Computed values

Crystal & Symmetry & System & Method & Remark & Result & expt. \\
\hline
1T-HfSe2 & P-3m1 & +3% shear strain between [11-20] and [0001] & optB88-vdW & - & E_strain 0.739 meV atom⁻¹; shear stress τ 0.315 GPa & - \\
InScO3 & C2/m & - & WC & - & reciprocal of the direction-averaged inverse hole effective mass 2.705 m0 & - \\
ordered Ta0.5Nb0.5Si & R-3m, No. 166 & - & DFT-LDA & - & density of states within about 0.2 eV of the Fermi energy 0.653 states/eV per atom; mean magnitude of the group velocity on the Fermi surface 4.904 10⁵ m/s & - \\
Ta3NbN4O4 & Cm & +1% biaxial strain in the (001) plane & vdW-DF-C09 & - & reciprocal of the direction-averaged inverse hole effective mass 1.796 m0; E_strain 3.899 meV atom⁻¹; avg. in-plane stress (+ = tension) 4.596 GPa & - \\
Al4TeSeS2 & P3m1, No. 156 & - & PET-MAD-S 1.6+D3(BJ) (machine-learned potential) & - & V/N 24.6 Å^3/atom & - \\
ordered Sn0.25Si0.75S2 & C2, No. 5 & +1.8% shear strain between [010] and [001] & PET-OMat-S (machine-learned potential) & - & E_strain 0.555 meV atom⁻¹; shear stress τ 0.405 GPa & - \\
aluminum vanadate (AlVO4) & P-421m, No. 113 & - & GGA-PBEsol & - & V/N 9.6 Å^3/atom & - \\
H2PbCo2As2O10 & C2/m, No. 12 & - & LAK & doubtful: it includes the strain energy of another functional's geometry & formation energy -1.42 eV per atom & - \\
In3As2Sb & I-4m2, No. 119 & - & DFT-LDA & - & V/N 29.1 Å^3/atom & - \\
V3Ti3Al2C4 & P3m1, No. 156 & +0.75% shear strain between [0001] and [1-100] & GGA-PBE & - & density of states within about 0.4 eV of the Fermi energy 0.445 states/eV per atom; E_strain 0.291 meV atom⁻¹; shear stress τ 1.052 GPa & - \\
wurtzite aluminum nitride & - & - & GGA-PBEsol & - & single-crystal elastic constant C33 353.3 GPa; single-crystal elastic constant C44 111.1 GPa; Poisson's ratio (Hill) 0.252; calculated Vickers hardness (empirical relation) 17.98 GPa; longitudinal wave speed c_L in a polycrystal 10.51 km/s; transverse wave speed c_T in a polycrystalline solid 6.050 km/s & C33 = 395 GPa (wurtzite), C44 = 125 GPa (wurtzite, 298 K), Poisson's ratio = 0.25 (hexagonal, ceramic), Vickers hardness = 1180 kgf/mm², or 11.57 GPa (ceramic, 298 K, conventionally sintered bulk, micro Vickers indentation), longitudinal speed of sound = 10.92 km/s (single crystal, average of measured single-crystal elastic constants), transverse speed of sound = 6.396 km/s (single crystal, average of measured single-crystal elastic constants) \\
CuNiSe2 & P3m1 & - & r²SCAN & - & V/N 18.3 Å^3/atom & - \\
beta-GaAlO3 & C2/m, No. 12 & +3% uniaxial strain along [010], other dimensions held & MACE-MPA-0+D3(BJ) (machine-learned potential) & - & E_strain 9.618 meV atom⁻¹; uniaxial normal stress (compression negative) 9.824 GPa & - \\
BaMg2Bi2 & P-3m1 & +3% biaxial strain in the (0001) plane, other dimensions held & GGA-PBE & - & E_strain 13.75 meV atom⁻¹; avg. in-plane stress (+ = tension) 2.047 GPa & - \\
α-cesium lead iodide & - & - & DFT-LDA & - & V/N 46.9 Å^3/atom & CsPbI3 (Pnma): volume = 44.51 Å³/atom (295 K, diffraction) \\
MgCd2PAs & P3m1, No. 156 & +1.2% uniaxial strain along [11-20] & GGA-PBEsol & - & unit-cell parameter a 4.211 Å; c 6.784 Å; volumetric mass density 5.609 g/cm^3; average nearest-neighbor distance ⟨d_NN⟩ 2.680 Å; shortest bond length from Cd to its first coordination sphere 2.625 Å; longest Cd–neighbour distance in the first coordination sphere 3.047 Å & - \\
SrSi6N8 & Imm2 & - & PET-MAD-S 1.6 (machine-learned potential) & - & formation energy -1.32 eV per atom & - \\
ordered Ge0.3Si0.7 & R3m, No. 160 & at 6 GPa & r2SCAN0 & - & theoretical bandgap energy 1.64 eV & Ge0.3Si0.7 (alloy, amorphous): optical gap = 1.5 eV (film, hydrogenated amorphous alloy) \\
KLaZr2O6 & Pmm2, No. 25 & - & GGA-PBE & doubtful & electron band mass 0.73 m0 & - \\
gold monosulfide (AuS) & P63mc, No. 186 & - & MACE-MPA-0 (machine-learned potential) & - & single-crystal elastic constant C44 6.56 GPa; Poisson's ratio (Hill) 0.463 & - \\
WMo2ReS8 & Cm, No. 8 & -4.5% uniaxial strain along [010], other dimensions held & GFN1-xTB (tight binding) & doubtful: it relaxed to a cell whose proportions differ from the given one's by over 8% & theoretical bandgap energy 0.00 eV & - \\
hcp strontium & P63/mmc, No. 194 & - & GGA-PBE & - & V/N 55.2 Å^3/atom & Sr (Fm-3m): volume = 56.32 Å³/atom (diffraction) \\
nickel (Ni) & I4/mmm, No. 139 & - & GGA-PBEsol & - & total magnetic moment per atom 0.59 μB per atom & Ni (fcc, Fm-3m): saturation moment per atom = 0.61 μB (0 K) \\
thiogallate-type cadmium thioaluminate & - & +2% biaxial strain in the (110) plane & GGA-PBEsol & - & E_strain 4.276 meV atom⁻¹; avg. in-plane stress (+ = tension) 1.632 GPa & - \\
Sn2PbSi & R3m & - & GGA-PBE & - & V/N 34.3 Å^3/atom & - \\
Ga4TeSe3 & P3m1 & - & PBE+D3(BJ) & - & formation energy -0.48 eV per atom & - \\
gold(I) bromide (AuBr) & I41/amd, No. 141 & at 4 GPa & WC & - & theoretical bandgap energy 1.24 eV & - \\
LuInTa2O8 & P2, No. 3 & - & r²SCAN & - & unit-cell parameter a 4.930 Å; b-axis lattice constant 5.765 Å; c 5.186 Å; volumetric mass density 8.790 g/cm^3; average nearest-neighbor distance ⟨d_NN⟩ 1.964 Å; lattice angle β of the conventional cell 92.17 degrees & - \\
NaTcO4 & I41/a & at 3 GPa & GGA-PBE & - & theoretical minimum direct band gap 2.792 eV & - \\
InGa2Al3N6 & Cm, No. 8 & -1.2% biaxial strain in the (010) plane & HSE06@PBE & - & theoretical minimum direct band gap 3.377 eV & - \\
In2AsSb & P3m1 & - & SCAN & - & V/N 31.3 Å^3/atom & - \\
tetragonal barium peroxide & - & - & optB88-vdW & - & reciprocal of the direction-averaged inverse hole effective mass 3.071 m0 & - \\